DFT results

Compound; Symmetry; Method; Result; experiment
Nb2Co3Ni; P63/mmc; r2SCAN; total magnetic moment per atom 1.07 μB/atom; -
B6ScV2; P6/mmm, hexagonal; r2SCAN; bulk modulus B0 255 GPa; -
CInLu3; Pm-3m, cubic; r2SCAN; "G-modulus 81.5 GPa; Young's modulus of elasticity 190 GPa"; -
NbO6Re; P21/m, monoclinic; r²SCAN+rVV10; formation energy from the elements -2.15 eV per atom; -
GeMgYb; Pnma, orthorhombic; r2SCAN; atomic volume 22.3 Å^3/atom; -
Ga2MgNi; Fm-3m, cubic; r2SCAN; total magnetic moment per atom 0.00 μB/atom; -
CsCrI3; C2/c; PBE; total magnetic moment per atom 0.00 μB/atom; -
AcF2LiTe; R3m, rhombohedral; HSE06; computed band gap 4.16 eV; -
Al3H12O12V; P1, triclinic; r²SCAN+rVV10; computed band gap 1.02 eV; -
CsKRbTe3; Amm2, orthorhombic; r²SCAN+rVV10; atomic volume 47.0 Å^3/atom; -
BiRbS4Zr; Pnma, orthorhombic; r²SCAN+rVV10; atomic volume 25.7 Å^3/atom; -
Na2BiSb; P4/mmm; r²SCAN+rVV10; bulk modulus B0 36 GPa; -
cobalt silicofluoride; C2/m, monoclinic; PBE0; PBE0 band gap 6.06 eV; -
phenakite (beryllium orthosilicate); -; HSE06; computed band gap 7.89 eV; band gap = 8.5 eV (single crystal, 300 K, estimate from VUV reflection and luminescence excitation spectra)
LiTi2Cl6; C2/m; r²SCAN+U; computed band gap 0.72 eV; -
Fe3Hf2Sb2; R3m, rhombohedral; PBE; formation energy from the elements -0.33 eV per atom; -
molybdenum(IV) fluoride; Fmmm, orthorhombic; r²SCAN+U; formation energy from the elements -2.64 eV per atom; -
Be10C7Mo2; R-3m, rhombohedral; r2SCAN; atomic volume 7.4 Å^3/atom; -
CsCuO; Cmcm; r2SCAN; formation energy from the elements -1.07 eV per atom; -
BKO4Si; P63, hexagonal; PBE; "density 2.80 g/cm3; signed distance to the hull of all other phases (positive above) 41 meV per atom; crystal binding energy relative to isolated atoms 5.94 eV per atom"; -
Al2Ca4H9Li3; I4mm, tetragonal; r2SCAN; "density 1.82 g/cm3; signed distance to the hull of all other phases (positive above) 141 meV per atom; crystal binding energy relative to isolated atoms 2.70 eV per atom; N(EF) 0.11 per eV per atom"; -
europium(II) metasilicate; Pm-3m, cubic; r2SCAN; formation energy from the elements -2.93 eV per atom; -
B7Be; Cm, monoclinic; r2SCAN; atomic volume 7.3 Å^3/atom; -
CuMgPdPt; I4/mmm, tetragonal; r2SCAN; formation energy from the elements -0.52 eV per atom; -